Simulation summary

1. ordered Sn0.5Ge1.5SiN4 (Pm), Ga-on-Si substitution (site 1 of 2), site fraction 1/4: PBE (remark: doubtful) net spin magnetic moment per cell 0.001 μ_B, maximum spin magnetic moment on a single atom 0.000 μ_B
2. 3R-MoSSe (R3m), sheet, 1 layer: TPSS (remark: doubtful) ionisation energy 5.33 eV
3. nickel monoaluminide (Cmmm), biaxially strained by -2% in the (110) plane: PBE density of states within about 0.4 eV of the Fermi energy 0.426 states/eV per atom
4. Li3PS2Se2 (P-421m), (100) surface, 12.3 Å film: r²SCAN ionisation energy 6.21 eV
5. TaWN2 (Imm2): r²SCAN density of states within about 0.2 eV of the Fermi energy 0.347 states/eV per atom
6. ordered MoS1.5Se0.5 (Pm), sheet, 2L: LDA (remark: doubtful) ionisation energy 5.94 eV
7. Ni3In2Bi2 (C2/m): PBE atomic volume 20.2 A^3/atom
8. CdHgSSe (R3m), (11-20) surface, 4.2 Å film: PBE γ_surf 0.25 J m-2
9. GaBS2 (P-6m2), neutral Ga vacancy, 32-atom cell: LDA computed energy of the lowest unoccupied state relative to the highest occupied state 0.000 eV
10. SnPb3Se2S2 (Pmm2): PBEsol ρ 7.473 g/cm3, mean distance to the closest neighbouring atom 2.871 Å, lattice parameter a 4.216 Å, length of lattice vector b 8.435 Å, cell length c 6.013 Å, average distance d_avg from Pb to the 6 nearest atoms 2.999 Å
11. elemental tin (Fm-3m): PBEsol atomic volume 26.4 A^3/atom; vs experiment: Sn (I41/amd): volume 27.05 Å³/atom (diffraction)
12. ZrTa2C3 (10-10) surface (P-3m1), 5.5 Å slab: WC (remark: doubtful: it includes the strain energy of another functional's geometry) γ_surf 4.09 J m-2
13. In2YAlN4 (Pm), Zn-on-Y substitution, site fraction 1/4: PBE (remark: doubtful: it includes the strain energy of another functional's geometry) substitution energy 4.48 eV
14. V4Co3Ni5Sn4 (P-43m): PBE formation energy per atom -0.06 eV per atom
15. CrNbSe2S2, sheet: HSEsol computed electronic band gap 0.00 eV
16. ordered Hf0.5Ti0.5Si1.5Ge0.5 (Cm), Mo-on-Ti substitution (site 1 of 2), site fraction 1/4: PBEsol substitution energy 1.58 eV
17. monoclinic hafnium(IV) oxide, neutral Hf self-interstitial, 24 atoms per supercell: PBE computed widest band gap in the vicinity of the Fermi level 2.132 eV, computed energy of the lowest unoccupied state relative to the highest occupied state 0.302 eV; vs experiment: undoped HfO2 (monoclinic, P21/c): band gap 5.7 eV
18. indium gallium zinc oxide (Imma), neutral Zn-on-In antisite defect, 28 atoms per supercell: PBEsol net spin magnetic moment per cell 1 μ_B, maximum spin magnetic moment on a single atom 0.124 μ_B
19. ordered Al0.25Ga0.75Te0.5Se0.5, sheet: r²SCAN (remark: doubtful: it includes the strain energy of another functional's geometry) mixing energy relative to isostructural Al2TeSe and Ga2TeSe sheets 12.59 meV per atom
20. LaPt2GeSi (100) surface (P4/nmm), 4.4 Å slab: PBE work function 4.09 eV
21. hafnium(IV) selenide (001) surface (P21/c), 16.2 Å slab: PBEsol mean distance to the closest neighbouring atom 2.595 Å, height difference between the highest and lowest nuclei in the film 15.50 Å, shortest interatomic distance d_min 2.452 Å
22. GaAlPN (I212121): PET-OMat-S (machine-learned potential) Voigt–Reuss–Hill shear modulus 68.14 GPa, Young's modulus (Voigt–Reuss–Hill average) 170.8 GPa, highest Γ-point phonon frequency of the simulation cell 613.1 cm^-1, excess enthalpy over a mechanical mixture of P-4m2 GaAlP2 and P-4m2 GaAlN2 147.1 meV per atom
23. Cu2CdTiS4 (I-42m), (100) surface, 5.4 Å film: PBE (remark: doubtful: it includes the strain energy of another functional's geometry) γ_surf 0.72 J m-2
24. GeBi4Te7 (P-3m1), neutral Te-on-Bi antisite defect (site 1 of 2), 36-atom supercell, elemental reference states: r2SCAN+rVV10 defect formation enthalpy ΔH_f 1.53 eV
25. Ga6P5As (100) surface (C2), 11.8 Å slab: PBE computed electronic band gap 1.10 eV
26. Ga2AlAsSb2 (Cm): PBE average distance d_avg from Ga to the 4 nearest atoms 2.616 Å
27. TaCo2Cu (11-20) surface (P3m1), 8.0 Å slab: PBE work function 3.93 eV
28. 6H-zinc monosulfide (10-10) surface, 7.8 Å slab: PET-OMAD-S (machine-learned potential) γ_surf 0.86 J m-2
29. SnSiGe2 (Cm): GFN1-xTB (tight binding) atomic volume 25.2 A^3/atom
30. SnPtS4 (C2/m), sheet, 2L: rev-vdW-DF2 mean distance to the closest neighbouring atom 2.436 Å, z_max − z_min of the atomic positions 8.399 Å, average interlayer spacing 5.569 Å
31. diarsenic tritelluride (C2/m), sheet, 1-layer slab: PBE+D3(BJ) mean distance to the closest neighbouring atom 2.732 Å, z_max − z_min of the atomic positions 6.112 Å, lattice parameter a 4.000 Å, length of lattice vector b 9.900 Å
32. ZrNbCN (R3m), S-on-N substitution, 25% S substitution: r²SCAN lattice parameter a 3.279 Å, cell length c 16.13 Å, average distance from the dopant site to its 6 nearest neighbors 2.511 Å, relative change in volume per atom 6.557 %